When a freestanding sheet of Al<sub>5</sub>InTe<sub>3</sub>Se<sub>3</sub> (strained +2% along both in-plane axes) is calculated with DFT (LDA) (remark: doubtful), the ionization energy is 5.48 eV.
We ran RPBE on tetragonal Sc<sub>2</sub>O<sub>2</sub>S (I4/mmm, no. 139) and found that its formation energy per atom is -2.71 eV atom⁻¹. Measurements on Sc2O2S (hexagonal, P63/mmc) find a formation enthalpy of -1828 kJ/mol (298 K).
We ran MACE-MPA-0 (machine-learned potential) on monoclinic LaAlTa<sub>2</sub>O<sub>8</sub> (P2, no. 3) and found that its formation energy per atom is -3.15 eV atom⁻¹.
When NaNbO3 (R3m) is calculated with DFT (PBE), the cell volume per atom is 12.7 Å3/atom. When NaNbO3 (Pbcm) is measured, the volume is 11.88 Å³/atom (diffraction).
When B1 HfN is calculated with WC, the cell volume per atom is 11.5 Å3/atom. In the lab, it shows a volume of 11.53 Å³/atom (diffraction).
When monoclinic ZrTi<sub>3</sub>Si<sub>2</sub>Ge<sub>2</sub> (Pm, no. 6) (pressurized to 16 GPa) is calculated with DFT (PBE), the cell volume per atom is 14.8 Å3/atom.
When Ag is calculated with DFT (PBEsol), the density of states N(E) averaged over approximately E<sub>F</sub> ± 0.2 eV is 0.263 states/eV per atom, the mean Fermi velocity ⟨v<sub>F</sub>⟩ is 14.21 10⁵ m/s and the melting temperature T<sub>m</sub> is 1210 K. Experimentally, it has a melting point of 1235 K (fcc).
We ran hybrid DFT (HSE06) on orthorhombic Li<sub>2</sub>FeCl<sub>4</sub> (Cmmm, no. 65) and found that its maximum site-projected spin moment is 3.588 μ_B.
We ran DFT (PBE) on rhombohedral TaAl (R-3m, no. 166) and found that its ρ is 9.941 g cm⁻³, its average distance from each atom to its closest neighbor is 2.891 Å, its lattice parameter along the a axis is 2.923 Å, its lattice parameter c is 14.08 Å and its ⟨d<sub>NN</sub>⟩ (Ta site, 12-fold coordination) is 2.907 Å.
We ran DFT (r2SCAN) on a freestanding sheet of ZrSnSe<sub>4</sub> (strained +1.5% along both in-plane axes) and found that its electron affinity is 6.23 eV.
We ran Stillinger-Weber (force field) on rhombohedral Cd<sub>2</sub>Zn<sub>3</sub>S<sub>3</sub>Se<sub>2</sub> (R3m, no. 160) and found that its cell volume per atom is 22.9 Å3/atom.
We ran LAK on tetragonal WVCN (I-4m2, no. 119) and found that its density of states N(E) averaged over approximately E<sub>F</sub> ± 0.2 eV is 0.644 states/eV per atom, its spin polarization around the Fermi energy is 29.25 % and its maximum site-projected spin moment is 1.483 μ_B.
When BaSnZr2O6 (P4/mmm) is calculated with RPBE, the calculated lowest direct bandgap is 3.189 eV.
We ran DFT (PBE) on tetragonal Ho<sub>2</sub>NiGa<sub>12</sub> (P4/nbm, no. 125) and found that its lattice parameter along the a axis is 6.001 Å and its lattice parameter c is 15.37 Å.
We ran GLLB-SC on rhombohedral YAlO<sub>3</sub> (R-3c, no. 167) (sheared by +3.38% between the [0001] and [1-100] axes) and found that its calculated lowest direct bandgap is 8.209 eV.
We ran GFN1-xTB (tight binding) on ZrGeSi4N8 (Pm) (-3.6% biaxial strain in the (001) plane, other dimensions held) (remark: doubtful) and found that its CBM effective mass is 3.71 mₑ.
We ran SevenNet-0 (machine-learned potential) on orthorhombic YHfCoNi (Pmc2<sub>1</sub>, no. 26) and found that its bulk modulus B<sub>0</sub> is 111 GPa.
We ran MACE-MPA-0+D3(BJ) (machine-learned potential) on orthorhombic Ba<sub>5</sub>In<sub>4</sub>S<sub>7</sub>Te<sub>4</sub> (Imm2, no. 44) (biaxially strained by +2% in the (001) plane, cell otherwise fixed) and found that its E(ε) − E(0) is 6.639 meV per atom and its half-trace of the in-plane stress tensor (compression negative) is 1.589 GPa.
When a freestanding sheet of BiSbSeTe<sub>2</sub> (+0.8% in-plane uniaxial strain perpendicular to the shortest lattice vector) is calculated with MACE-MPA-0 (machine-learned potential) (remark: without LO-TO splitting), the highest Γ-point phonon frequency is 191 1/cm.
We ran DFT (LDA) on orthorhombic ScYAlN<sub>3</sub> (Imm2, no. 44) and found that its hole conductivity effective mass (directional harmonic mean) is 0.417 mₑ.
We ran DFT (PBEsol) on YNbO4 (P-4m2) (at 16 GPa) (remark: doubtful) and found that its CBM effective mass is 0.58 mₑ.
When cubic KNaWCl<sub>6</sub> (F-43m, no. 216) is calculated with revPBE (remark: doubtful: it includes the strain energy of another functional's geometry), the formation energy per atom is -1.14 eV atom⁻¹.
We ran hybrid DFT (HSE06) on tetragonal BaSrTi<sub>2</sub>O<sub>6</sub> (P4/mmm, no. 123) (P4/mmm ordering, 33% unlike pairs) and found that its calculated energy band gap is 3.18 eV. Experimentally, Ba0.5Sr0.5TiO3 (alloy, Pm-3m) has an optical gap of 3.96 eV (film).
When tetragonal IrNiCu<sub>2</sub> (P4mm, no. 99) is calculated with RPBE (remark: doubtful: it includes the strain energy of another functional's geometry), the formation energy per atom is 0.10 eV atom⁻¹.
We ran DFT (LDA) on calcite-type CdCO<sub>3</sub> and found that its hole conductivity effective mass (directional harmonic mean) is 1.554 mₑ.
We ran revPBE+D3(BJ) on trigonal Ga<sub>5</sub>AlN<sub>5</sub>P (P3m1, no. 156) and found that its calculated energy band gap is 0.00 eV.
When Fe3PtNi8 (Pmmm) (+1.5% biaxial strain in the (001) plane) is calculated with EAM (force field), the cell volume per atom is 11.3 Å3/atom.
When hexagonal NbAl<sub>5</sub> (P6<sub>3</sub>22, no. 182) (uniaxial strain ∥ [0001]: +0.8%) is calculated with DFT (PBE), the cell volume per atom is 16.4 Å3/atom.
We ran DFT (PBEsol) on hexagonal Y<sub>2</sub>CrN<sub>2</sub>O<sub>2</sub> (P-6m2, no. 187) (pressurized to 3 GPa) and found that its cell volume per atom is 12.3 Å3/atom.
When monoclinic Sn<sub>3</sub>PbGe<sub>4</sub>Si<sub>4</sub> (Cm, no. 8) (uniaxial strain ∥ [010]: +1%) is calculated with DFT (r2SCAN), the E(ε) − E(0) is 0.813 meV per atom and the uniaxial stress σ (positive in tension) is 1.075 GPa.
We ran DFT (PBEsol) on a freestanding sheet of NiBiSbTe<sub>4</sub> (remark: doubtful) and found that its work function is 4.25 eV.
When MgCdSSe (P3m1) is calculated with DFT (r2SCAN), the formation energy per atom is -1.15 eV atom⁻¹.